{"compound": "2H-SrNiO3", "system": "pressurized to 6 GPa", "method": "G0W0+BSE", "median energy of the optical transitions [eV]": 6.462}
{"compound": "MgAuF5", "space_group": "P-1", "method": "hybrid DFT (HSE06)", "calculated smallest direct gap [eV]": 4.482}
{"compound": "Cs4MgCdPb2", "space_group": "C2/m", "method": "DFT-PBEsol", "remark": "without LO-TO splitting", "highest zone-center phonon [cm⁻¹]": 263}
{"compound": "orthorhombic CrB", "system": "sheared by +4.5% between the [001] and [010] axes", "method": "MS-PBEl", "density of states within about 0.2 eV of the Fermi level [states/eV per atom]": 0.598, "mean Fermi velocity [10⁵ m/s]": 3.625, "energy relative to the unstrained cell [meV/atom]": 11.91, "shear stress [GPa]": 10.26}
{"compound": "NiAs-type MoN", "system": "pressurized to 1.5 GPa", "method": "DFT-PBEsol", "volume [Å³ per atom]": 9.7, "measured": "MoN (P63mc) at ambient pressure: volume 10.01 Å³/atom (diffraction)"}
{"compound": "GaAl4P5", "space_group": "I-4m2", "method": "hybrid DFT (HSE06)", "calculated band gap [eV]": 2.26}
{"compound": "Pt3Pd4Sn", "space_group": "C2/m", "method": "HSE12s", "calculated band gap [eV]": 0.00}
{"compound": "TlAgMnSnBr6", "space_group": "R3", "method": "DFT (r2SCAN)", "magnetic moment [μB per atom]": 0.50}
{"compound": "scheelite-type SrZnF4", "system": "under biaxial strain of +1% in the (100) plane", "method": "hybrid DFT (HSE06)", "calculated band gap [eV]": 7.55}
{"compound": "Pt4AgPdSi2", "space_group": "Cm", "method": "DFT (r2SCAN)", "density of states within about 0.2 eV of the Fermi level [states/eV per atom]": 0.339}
{"compound": "Cd5SnS5Se", "space_group": "Pm", "system": "same cell size and shape as Pb5SnS5Se", "method": "DFT-PBEsol", "mean distance to the nearest neighbour [Å]": 2.565, "mean distance from the Cd site to its 6 nearest neighbours [Å]": 2.929}
{"compound": "VFe2Pt2", "space_group": "C2/m", "system": "uniaxial strain ε = -1% along [010]", "method": "DFT-PBEsol", "remark": "doubtful", "longest distance from Fe to its first shell of neighbours [Å]": 2.697, "mean transverse strain [%]": 0.406}
{"compound": "W2MoCrN4", "space_group": "P-6", "method": "PET-OMat-S (machine-learned potential)", "transverse speed of sound in a polycrystal [km/s]": 3.954, "elastic Debye temperature [K]": 614.2}
{"compound": "Be8HfZr3", "space_group": "Fmmm", "method": "r²SCAN-L", "density of states within about 0.4 eV of the Fermi level [states/eV per atom]": 0.641}
{"compound": "RbFeGaF6", "space_group": "P312", "system": "sheared by +2.4% between the [0001] and [1-100] axes", "method": "DFT-PBEsol", "remark": "doubtful: the cells may differ in a second way, such as a distortion that only some of them made, so their differences needn't come from the stated change", "energy relative to the unstrained cell [meV/atom]": 0.330}
{"compound": "Co4CuPt3", "space_group": "Cm", "method": "MACE-MPA-0 (machine-learned potential)", "bulk modulus [GPa]": 209}
{"compound": "Ti2Nb2CN", "space_group": "P3m1", "method": "OFR2", "volume [Å³ per atom]": 13.2}
{"compound": "CsRb3Gd4O8", "space_group": "R-3m", "method": "DFT (r2SCAN)", "volume [Å³ per atom]": 18.1}
{"compound": "Sc6TeO4", "space_group": "C2/m", "method": "hybrid DFT (HSE06)", "volume [Å³ per atom]": 14.6}
{"compound": "MgCr5Se8", "space_group": "F-43m", "method": "PET-OMat-S (machine-learned potential)", "lowest optical phonon at the zone centre (negative if imaginary) [cm⁻¹]": 82.88}
{"compound": "LiGaS2", "space_group": "I-42d", "method": "PET-OMat-S+D3(BJ) (machine-learned potential)", "lowest optical phonon at the zone centre (negative if imaginary) [cm⁻¹]": 114.5}
{"compound": "VFeCoGa", "space_group": "P4222", "method": "DFT-PBEsol", "volume [Å³ per atom]": 11.3}
{"compound": "Mg2Cd2Zn3S7", "space_group": "Cm", "method": "AM05", "calculated smallest direct gap [eV]": 2.154}
{"compound": "chalcopyrite AgAlS2", "method": "DFT-PBEsol", "calculated smallest direct gap [eV]": 1.832, "measured": "band gap 3.13 eV (chalcopyrite)"}